DFT results

crystal  space group  case  expt.  method  remark  result
KLiTa2O6  Fm-3m  -  -  BLYP  doubtful: the cell and its end members may not have kept one structure  mixing energy relative to KTaO₃ and LiTaO₃ in the Pm3̄m structure 4.641 meV/atom
ZrSe2  Pbca  -  -  MACE-MPA-0 (machine-learned potential)  -  lowest zone-centre optic mode frequency (negative when imaginary) 48.90 cm⁻¹
monoclinic intermetallic AgSn₂Bi₃  Cc  -  -  r²SCAN+rVV10  -  volume 36.6 Å³/atom
monoclinic HfSi₄C₅  Cm  -  -  LDA  doubtful: it includes the strain energy of another functional's geometry  formation energy 0.53 eV/atom
orthorhombic intermetallic Zr₂AuCu  Cmmm  -  -  HSE06  without LO-TO splitting  top zone-centre optical mode 225 cm⁻¹
monoclinic BaP₃ (barium phosphide)  P2₁/c  -  -  LDA  doubtful: it includes the strain energy of another functional's geometry  formation energy -0.71 eV/atom
rhombohedral intermetallic Ni₆In₅Sn  R32  -  -  LDA  -  density of states N(E) averaged over approximately E_F ± 0.4 eV 0.552 states/eV per atom
Sr2ZnCdO2S2  Cm  -  -  PBEsol  -  polycrystalline shear wave velocity 2.466 km/s; Debye temperature from elastic constants 301.0 K
cubic Zn₆ZrO₈ (zinc zirconium oxide)  Fm3̄m  -  -  PBEsol  -  volume 10.7 Å³/atom
B3N2P  Imm2  +1.2% biaxial strain in the (100) plane  -  PBEsol  -  energy relative to the unstrained structure 4.890 meV/atom; average in-plane normal stress (+ tensile, − compressive) 8.514 GPa
ZrS  P4/nmm  -1.6% biaxial strain in the (110) plane  unstrained ZrS (P4/nmm): a = 3.55, c = 6.31 Å (diffraction)  r2SCAN  -  lattice constant a 3.581 angstrom; lattice parameter c 5.466 angstrom; theoretical density 5.843 g cm⁻³; avg. NN distance r_NN 2.579 angstrom; minimum first-shell coordination distance d_min of Zr 2.579 angstrom; maximum distance from Zr to its first-shell neighbors 2.800 angstrom
trigonal In₃Al₃P₂Sb₄  P3m1  at the lattice parameters of Ga₃Al₃P₂Sb₄  -  PBEsol  -  lowest zone-centre optic mode frequency (negative when imaginary) 17.47 cm⁻¹